Calculated properties

rutile (titanium(IV) oxide), (0 0 1) surface, 5.9 Å thick film / DFT-r2SCAN / valence band maximum below the vacuum level: 7.21 eV [measured: ionisation energy 7.36 eV (single crystal, (001) face, photoelectron spectroscopy)]
Ta2Nb4C3 (space group C2/m) / DFT (LDA) / closest atom–atom distance: 2.161 Å
columbium carbide (NbC) (space group P6_3/mmc), (0001) surface, 11.1 Å thick film / RPBE / DOS within ~0.2 eV of EF: 0.621 states/eV per atom
AuBr (space group P42/ncm), sheet, 2 layers / PBE0@PBE / EA: 2.83 eV
vanadium disilicide (VSi2), (0001)-oriented slab, thickness ~8 Å, W replacing the outermost V atoms / revPBE / work function Φ: 4.26 eV
Co2NiSi6 (space group I4/mmm) / MACE-MPA-0 (machine-learned potential) / volume per atom: 13.1 Å3/atom
ordered In0.5Ga0.5P0.5As0.5(0 1 0) surface (space group Cm), 6.2 Å thick film / PW91 / valence band maximum below the vacuum level: 5.07 eV
TiSnO4(0 1 0) surface (space group Cmmm), 10.1 Å thick film / DFT-HSE06 / calculated E_gap: 3.03 eV